1. Nb2CuCS2 (P3m1): r2SCAN+SOC mean atomic volume 14.7 Å³/atom
2. calcium pyrotantalate (Ca2Ta2O7) (Cmcm), at a pressure of 20 GPa: EV93 relative permittivity εr (electronic contribution, averaged over directions) 4.415, n_avg (long-wavelength limit, mean over directions) 2.101
3. rhombohedral LaFeO3 (R-3c), at 2.5 GPa: MACE-MPA-0 (machine-learned potential) mean atomic volume 12.4 Å³/atom; vs experiment: LaFeO3 (Pnma) at ambient pressure: volume = 12.10 Å³/atom (50 K, diffraction)
4. CaYSn2 (P4/mmm): r2SCAN+SOC enthalpy of formation -0.68 eV per atom
5. NbCo2Cu (Fm-3m), under biaxial strain of +0.75% in the (001) plane: r²SCAN (remark: without LO-TO splitting) maximum zone-center phonon frequency (no LO-TO splitting) 250 cm^-1
6. Sn6Si3Ge (R3m), ε_[11-20] = +0.5%, uniaxial: r2SCANh mean atomic volume 28.9 Å³/atom
7. Mn3AuN (P-4m2): MS1 mean density of states in a window of roughly ±0.4 eV centred on EF 0.532 states/eV per atom, maximum local spin moment 3.462 μB
8. Pb2HgS3 (C2/m): r²SCAN mean atomic volume 25.8 Å³/atom
9. YZrCu2Sn2 (P-6m2): r2SCAN+SOC enthalpy of formation -0.54 eV per atom
10. Ti3NbCN3 (P4/mmm): GFN1-xTB (tight binding) softest optical mode frequency at q = 0 (negative if unstable) 174.3 cm^-1
11. TiRhCu (C2/c), under biaxial strain of +1.5% in the (010) plane: BLYP computed band gap Eg 0.00 eV
12. rocksalt titanium monocarbide: GFN1-xTB (tight binding) (remark: without LO-TO splitting) maximum zone-center phonon frequency (no LO-TO splitting) 379 cm^-1
13. Fe5Ge (Cmmm): HSE06 enthalpy of formation -0.10 eV per atom
14. Mg6ZnSn (Amm2): HISS (remark: doubtful: the k-mesh, or the interpolation on it, may be too coarse) mean density of states in a window of roughly ±0.2 eV centred on EF 0.299 states/eV per atom
15. PdSnSb (F-43m): PET-OMat-S (machine-learned potential) (remark: without LO-TO splitting) maximum zone-center phonon frequency (no LO-TO splitting) 116 cm^-1
16. HfVAl2 (P4/mmm): HSE06 softest optical mode frequency at q = 0 (negative if unstable) 106.5 cm^-1
17. hexagonal lanthanum(III) oxide, ε_[1-100] = -1.5%, uniaxial: PBEsol strain energy per atom 1.078 meV atom⁻¹, longitudinal stress in uniaxial tension (+) or compression (−) -1.475 GPa
18. BaIrSiO6 (P312), uniaxial ε_[11-20] = +2%, ε⊥ = 0: SevenNet-l3i5 (machine-learned potential) strain energy per atom 3.556 meV atom⁻¹, longitudinal stress in uniaxial tension (+) or compression (−) 3.968 GPa
19. Zr2MoPd (P4/mmm), cell parameters taken from Ti2MoPd: HISS (remark: without LO-TO splitting) maximum zone-center phonon frequency (no LO-TO splitting) 293 cm^-1
20. L12 titanium trialuminide (Pm-3m): PBEsol mean density of states in a window of roughly ±0.2 eV centred on EF 0.591 states/eV per atom, average Fermi velocity 5.204 10⁵ m/s, free-carrier plasma energy averaged over all directions 5.996 eV, direction-averaged ρλ 9.103 10⁻¹⁶ Ω m²
21. Rb2SnZn2Te4 (C2/m): r²SCAN softest optical mode frequency at q = 0 (negative if unstable) 41.12 cm^-1
22. TiAl2 (P21/m): PBEsol (remark: doubtful: it relaxed to a cell whose proportions differ from the given one's by over 8%) mean density of states in a window of roughly ±0.2 eV centred on EF 0.718 states/eV per atom, free-carrier plasma energy averaged over all directions 3.636 eV, direction-averaged ρλ 13.36 10⁻¹⁶ Ω m²
23. GaAu2Cu9 (P-3m1): HSE06 mean atomic volume 13.2 Å³/atom
24. TaW2Ru (F-43m): PBEsol Debye temperature ΘD from the average sound velocity 357.6 K
25. Y5Si2O12 (C2/m): r²SCAN mean density of states in a window of roughly ±0.4 eV centred on EF 0.521 states/eV per atom
26. SnSi5 (P3m1), under biaxial strain of +1.5% in the (0001) plane: HSE06 computed band gap Eg 0.74 eV
27. MgHgTeSe (Cm): SevenNet-0 (machine-learned potential) mean atomic volume 31.9 Å³/atom
28. TiRu2 (Cmmm): WC mean density of states in a window of roughly ±0.2 eV centred on EF 1.164 states/eV per atom
29. LaCo2Ag (P4/mmm): r²SCAN mean atomic volume 17.4 Å³/atom
30. SbS (P-3m1): rVV10 softest optical mode frequency at q = 0 (negative if unstable) 17.23 cm^-1
31. ZrWSe4 (P2/m): vdW-DF3-opt2 mean atomic volume 22.0 Å³/atom
32. SrRhO6I (P312): HSE06 computed smallest valence-to-conduction band gap at the same k-point 3.613 eV